First-principles data

barium calcium tin oxide (BaCaSn₂O₆) (#123), lattice parameters set to SrCaSn₂O₆ values by PBEsol -> mean nearest-neighbor separation 2.171 Å, mean Ba-site bond distance (CN = 12) 2.896 Å
pyrochlore Bi2Sn2O7 (Fd-3m), -1% uniaxial strain along [001] by MACE-MPA-0 (machine-learned potential) -> volume 13.9 Å³/atom
Se1 Te1 W1, ultrathin sheet, under an in-plane biaxial strain of +1.6% by PBE -> lowest zone-centre optic mode frequency (negative when imaginary) 134.8 cm^-1
WZ GaAs, 2 GPa by WC -> volume 22.4 Å³/atom [experiment: GaAs (F-43m) at ambient pressure: volume = 22.59 Å³/atom (diffraction)]
thallium gold oxide (TlAuO) (#67) by PBEsol (remark: without LO-TO splitting) -> highest Γ-point phonon frequency 613 cm^-1
copper iron niobium oxide (Cu₂Fe₂Nb₂O₉) (#165) by r²SCAN -> largest local spin magnetic moment μ_spin 3.990 μ_B
Mg2ZnO3 (P-3m1), -3.6% uniaxial strain along [0001], other dimensions held by r²SCAN -> static εr 11.8
CaGa2Se4 (I-4) by r²SCAN -> volumetric mass density 4.403 g/cc, mean nearest-neighbor separation 2.484 Å, unit cell dimension a 6.609 Å, lattice constant c 8.554 Å, mean Ca-site bond distance (CN = 4) 2.969 Å [experiment: CaGa2Se4 (BaIn2Se4 type, Fddd): density = 4.68 g/cm³ (directly measured density)]
B27 TiSi, under uniaxial strain of +0.75% in the [001] direction by PBE -> maximum distance from Si to its first-shell neighbors 2.775 Å, average transverse strain -0.161 %
Br2 Cd1 Ge1 O2 (#25), 6 GPa by PBE+D3(BJ) -> maximum distance from Cd to its first-shell neighbors 2.174 Å, volume change -9.971 %
zirconium telluride (ZrTe₂), ultrathin sheet, uniaxial strain εxx = -0.5%, x ∥ shortest lattice vector by PBE -> density of electronic states g(E) within roughly 0.2 eV on either side of the Fermi level 0.335 states/eV per atom
tin silicide (Sn₃Si₇) (#160), -1.6% isotropic strain within the (0001) plane by r²SCAN -> strain perpendicular to the (0001) plane 0.692 %
triphylite (LiFePO₄), +1.6% isotropic strain within the (100) plane by HSE03 (remark: not the ground state) -> net magnetization 0.57 μB per atom [experiment: unstrained LiFePO4 (orthorhombic olivine, Pnma): saturation moment per atom = 0.6286 μB (single crystal, in a saturating field, 5 K, pulsed-field magnetization)]
SnSi5C6 (P3m1), +2.25% biaxial strain in the (0001) plane by GLLB-SC -> effective mass of electrons 0.43 m₀
Ge1 O6 Si2 (#21), +2% isotropic strain within the (001) plane by LDA -> volume 14.6 Å³/atom
palladium cobalt silicide (PdCoSi₂) (#11) by PBE -> volume 13.4 Å³/atom
InLiO (P4/mmm), +1% biaxial strain in the (001) plane by PBE -> lowest zone-centre optic mode frequency (negative when imaginary) 66.49 cm^-1
Ca1 Fe1 O6 Pb1 Ta1 (#216) by MACE-MPA-0 (machine-learned potential) -> volume 12.9 Å³/atom
C1 O2 (#152) by MACE-MPA-0 (machine-learned potential) -> total-energy difference E − E_P6222 -188.5 meV per atom
vanadium tungsten oxide (VWO₅) (#31) by BLYP -> net magnetization 0.13 μB per atom
As1 Ga3 P2 (#156), 6 GPa by PET-MAD-S 1.6 (machine-learned potential) -> volume 19.6 Å³/atom
B6 P1 (#166), under uniaxial strain of -0.5% in the [0001] direction by PBE -> unit cell dimension a 5.997 Å, lattice constant c 11.79 Å, volumetric mass density 2.600 g/cc, mean nearest-neighbor separation 1.767 Å, shortest B–neighbor distance in the first coordination shell 1.735 Å, maximum distance from B to its first-shell neighbors 1.917 Å [experiment: unstrained B6 P1 (rhombohedral, R-3m): a = 5.99, c = 11.84 Å; unstrained B6 P1 (boron carbide type, R-3m): density = 2.597 g/cm³ (300 K, X-ray)]
Cd4 Pb1 S4 Se1 (#119) by LDA -> unit cell dimension a 4.183 Å, lattice constant c 30.23 Å, volumetric mass density 5.426 g/cc, mean nearest-neighbor separation 2.548 Å, shortest S–neighbor distance in the first coordination shell 2.510 Å, maximum distance from S to its first-shell neighbors 2.789 Å
stannite-type Cu₂MnSnS₄, -0.75% isotropic strain within the (001) plane by MACE-MPA-0 (machine-learned potential) -> volume 20.5 Å³/atom